[r2SCAN] CsCl-type MgLa: lattice constant a = 3.976 Å, density = 4.310 g/cm³, mean distance to the nearest neighbour = 3.444 Å; vs experimental value: a = 3.963 Å (CsCl type)
[r2SCAN] MgCdSSe (space group P3m1, No. 156), 2 GPa: lattice constant a = 4.140 Å, lattice constant c = 20.16 Å, density = 4.123 g/cm³, mean distance to the nearest neighbour = 2.520 Å, shortest distance from Cd to its first shell of neighbours = 2.518 Å, longest distance from Cd to its first shell of neighbours = 2.593 Å
[r2SCAN] GaAlB2N4 (space group R3m, No. 160), 10 GPa: lattice constant a = 2.828 Å, lattice constant c = 28.05 Å, density = 4.471 g/cm³, mean distance to the nearest neighbour = 1.647 Å, shortest distance from Ga to its first shell of neighbours = 1.841 Å, longest distance from Ga to its first shell of neighbours = 1.911 Å
[r2SCAN] OsGa3 (space group P42/mnm), at 3 GPa: lattice constant a = 6.447 Å, lattice constant c = 6.721 Å, density = 9.497 g/cm³, mean distance to the nearest neighbour = 2.438 Å, shortest distance from Os to its first shell of neighbours = 2.420 Å, longest distance from Os to its first shell of neighbours = 2.929 Å
[r2SCAN] In5P4Sb (space group Cm), +3% uniaxial strain along [100]: lattice constant a = 14.56 Å, lattice constant b = 4.254 Å, lattice constant c = 10.48 Å, density = 4.885 g/cm³, mean distance to the nearest neighbour = 2.598 Å, shortest distance from P to its first shell of neighbours = 2.571 Å
[r2SCAN] SrNiSi (space group P4/nmm, No. 129), under biaxial strain of -1% in the (001) plane: lattice constant a = 3.944 Å, lattice constant c = 8.984 Å, density = 4.145 g/cm³, mean distance to the nearest neighbour = 2.576 Å, shortest distance from Sr to its first shell of neighbours = 3.192 Å, longest distance from Sr to its first shell of neighbours = 3.323 Å
[r2SCAN] PbCdSn2Te4 (space group C2/m, No. 12): lattice constant a = 14.77 Å, lattice constant b = 4.501 Å, lattice constant c = 7.801 Å, density = 6.933 g/cm³, mean distance to the nearest neighbour = 3.123 Å, β of the conventional cell = 99.74 °
[r2SCAN] CdZn2S2Se (space group P3m1, No. 156): lattice constant a = 3.982 Å, lattice constant c = 9.836 Å, density = 4.749 g/cm³, mean distance to the nearest neighbour = 2.398 Å
[r2SCAN] Ir2CuZn (space group P4mm, No. 99): lattice constant a = 2.720 Å, lattice constant c = 7.261 Å, density = 15.87 g/cm³, mean distance to the nearest neighbour = 2.619 Å, shortest distance from Cu to its first shell of neighbours = 2.584 Å, longest distance from Cu to its first shell of neighbours = 2.720 Å
[r2SCAN] Ti2InS (space group R3m, No. 160): lattice constant a = 3.363 Å, lattice constant c = 21.66 Å, density = 5.696 g/cm³, mean distance to the nearest neighbour = 2.510 Å
[r2SCAN] AlB2PAs2 (space group Imm2, No. 44): lattice constant a = 3.520 Å, lattice constant b = 10.56 Å, lattice constant c = 5.096 Å, density = 4.024 g/cm³, mean distance to the nearest neighbour = 2.075 Å, shortest distance from Al to its first shell of neighbours = 2.308 Å
[r2SCAN] α-magnesium hydride (space group P4_2/mnm, No. 136), 1.5 GPa: lattice constant a = 4.424 Å, lattice constant c = 2.973 Å, density = 1.502 g/cm³, mean distance to the nearest neighbour = 1.905 Å, shortest distance from Mg to its first shell of neighbours = 1.905 Å, longest distance from Mg to its first shell of neighbours = 1.925 Å; vs experimental value: MgH2 (P42/mnm) at ambient pressure: density 1.45 g/cm³; MgH2 (α, rutile, P42/mnm) at ambient pressure: a = 4.501, c = 3.01 Å
[r2SCAN] In2AlNAs2 (space group I-4m2): lattice constant a = 3.962 Å, lattice constant c = 16.66 Å, density = 5.342 g/cm³, mean distance to the nearest neighbour = 2.345 Å, shortest distance from N to its first shell of neighbours = 2.259 Å, longest distance from N to its first shell of neighbours = 2.259 Å
[r2SCAN] SrCaZnAs2 (space group Cmc2_1, No. 36): lattice constant a = 4.272 Å, lattice constant b = 16.62 Å, lattice constant c = 7.063 Å, density = 4.541 g/cm³, mean distance to the nearest neighbour = 2.746 Å, mean distance from As to its 2 nearest neighbours = 2.601 Å
[r2SCAN] KRbAuBr3Cl (space group Pm, No. 6): lattice constant a = 7.377 Å, lattice constant b = 4.325 Å, lattice constant c = 7.629 Å, density = 4.074 g/cm³, mean distance to the nearest neighbour = 2.750 Å, β of the conventional cell = 92.35 °
[r2SCAN] β-tungsten diphosphide, under biaxial strain of -2% in the (001) plane: lattice constant a = 3.118 Å, lattice constant b = 10.95 Å, lattice constant c = 5.059 Å, density = 9.451 g/cm³, mean distance to the nearest neighbour = 2.251 Å, shortest distance from P to its first shell of neighbours = 2.150 Å; vs experimental value: WP2 (Cmc21): a = 3.165, b = 11.16, c = 4.973 Å (diffraction, on the paper's own axes); unstrained WP2 (MoP2 type, Cmc21): density 9.17 g/cm³
[PBEsol] GeSi9 (space group I-4, No. 82): lattice constant a = 8.626 Å, lattice constant c = 5.456 Å, density = 2.662 g/cm³, mean distance to the nearest neighbour = 2.357 Å
[r2SCAN] ScInN2 (space group Pmn21): lattice constant a = 3.509 Å, lattice constant b = 6.953 Å, lattice constant c = 4.942 Å, density = 5.174 g/cm³, mean distance to the nearest neighbour = 2.117 Å
[r2SCAN] MgHfZn (space group P4/nmm, No. 129): lattice constant a = 3.277 Å, lattice constant c = 10.70 Å, density = 7.754 g/cm³, mean distance to the nearest neighbour = 2.827 Å
[r2SCAN] HfNbSi2C4 (space group P3m1), -0.75% biaxial strain in the (0001) plane: lattice constant a = 3.248 Å, lattice constant c = 10.99 Å, density = 6.213 g/cm³, mean distance to the nearest neighbour = 1.967 Å, shortest distance from C to its first shell of neighbours = 1.878 Å, longest distance from C to its first shell of neighbours = 2.084 Å
[PBEsol] Fe2P2O7 (space group C2/m): lattice constant a = 6.497 Å, lattice constant b = 7.957 Å, lattice constant c = 4.718 Å, density = 3.959 g/cm³, mean distance to the nearest neighbour = 1.625 Å, β of the conventional cell = 100.8 °
[r2SCAN] MgFe2O3 (space group C2/m, No. 12), 4.5 GPa (remark: not the ground state): lattice constant a = 5.083 Å, lattice constant b = 9.046 Å, lattice constant c = 2.934 Å, density = 5.393 g/cm³, mean distance to the nearest neighbour = 2.088 Å, shortest distance from Fe to its first shell of neighbours = 2.118 Å
[r2SCAN] omega-Nb (space group P6/mmm), +3% uniaxial strain along [1-100]: lattice constant a = 4.977 Å, lattice constant c = 2.658 Å, density = 8.307 g/cm³, mean distance to the nearest neighbour = 2.658 Å, shortest distance from Nb to its first shell of neighbours = 2.658 Å, longest distance from Nb to its first shell of neighbours = 3.196 Å; vs experimental value: unstrained Nb (cubic, Im-3m): density 8.57 g/cm³ (298 K)
[PBEsol] rock-salt strontium oxide, 4 GPa: lattice constant a = 5.068 Å, density = 5.288 g/cm³, mean distance to the nearest neighbour = 2.534 Å, shortest distance from Sr to its first shell of neighbours = 2.534 Å, longest distance from Sr to its first shell of neighbours = 2.534 Å, change in volume = -3.824 %; vs experimental value: SrO (Fm-3m) at ambient pressure: a = 5.133 Å; SrO (cubic, Fm-3m) at ambient pressure: density 4.99 g/cm³ (single crystal, 300 K)